Computed values

## rhombohedral Fe$_3$TeO$_6$ (space group R3, rhombohedral)
MACE-MPA-0 (machine-learned potential) results
remark: without LO-TO splitting
highest-frequency Γ mode without LO–TO splitting: 468 cm⁻¹

## anhydrite (CaSO$_4$), +1.6% uniaxial strain along [100], other dimensions held
PBEsol results
E(ε) − E(0): 0.833 meV atom⁻¹
uniaxial stress σ (positive in tension): 1.847 GPa

## orthorhombic TiPtSi$_2$ (space group Pmn2$_1$, orthorhombic)
WC results
remark: doubtful: it includes the strain energy of another functional's geometry
formation energy from the elements: -0.64 eV atom⁻¹

## trigonal W$_4$Se$_7$Te (space group P3m1, trigonal), -3% biaxial strain in the (0001) plane
PBE+D3(BJ) results
conduction-band effective mass: 0.40 m_e

## hexagonal SiSn (space group P6$_3$mc, hexagonal)
PBEsol results
V/N: 26.9 Å³ per atom

## tetragonal Ba$_2$TiSnO$_6$ (space group P4/mmm, tetragonal), +2.4% uniaxial strain along [001]
LDA+U results
remark: doubtful
m$_h$* (harmonic average over directions): 1.354 m_e

## trigonal B$_3$AlP$_3$As (space group P3m1, trigonal)
PBEsol results
lowest optical phonon frequency at Γ (imaginary shown as negative): 89.97 cm⁻¹

## tetragonal Na$_2$MnCoAs$_2$ (space group P$\bar{4}$m2, tetragonal)
PBE results
remark: doubtful
formation energy from the elements: -0.35 eV atom⁻¹

## trigonal Hg$_2$SSe (space group P3m1, trigonal)
MACE-MPA-0 (machine-learned potential) results
shear modulus (VRH average): 12.89 GPa
modulus of elasticity (Hill average): 35.13 GPa
second-order elastic constant C$_{11}$: 59.32 GPa
second-order elastic constant C$_{12}$: 35.82 GPa
second-order elastic constant C$_{13}$: 29.55 GPa
second-order elastic constant C$_{33}$: 75.39 GPa

## spinel CdIn2O4 (space group Fd-3m), +0.5% uniaxial strain along [110]
PBE results
V/N: 14.5 Å³ per atom
measured: unstrained CdIn2O4 (Fd-3m): volume 13.75 Å³/atom (diffraction)

## trigonal WHfSe$_4$ (space group P3m1, trigonal)
PET-OMat-S (machine-learned potential) results
remark: doubtful: it includes the strain energy of another functional's geometry
formation energy from the elements: -0.73 eV atom⁻¹

## tetragonal Hf$_2$N (space group P4$_2$/mnm, tetragonal)
r2SCAN results
average DOS within approximately ±0.2 eV of the Fermi level: 0.384 states/eV per atom

## ε-Ag$_3$Sn, +1.6% uniaxial strain along [001]
LDA results
V/N: 17.6 Å³ per atom
measured: unstrained Ag3Sn (Pmmn): volume 18.49 Å³/atom (diffraction)

## monoclinic Co$_4$GeSi$_3$ (space group P2$_1$, monoclinic)
PBEsol results
formation energy from the elements: -0.61 eV atom⁻¹

## rock-salt VN (space group Fm-3m)
r2SCAN results
V/N: 8.7 Å³ per atom
measured: volume 8.79 Å³/atom (diffraction)

## monoclinic TiBi$_2$FeO$_6$ (space group C2/m, monoclinic)
PBEsol results
calculated E$_{gap}$: 0.00 eV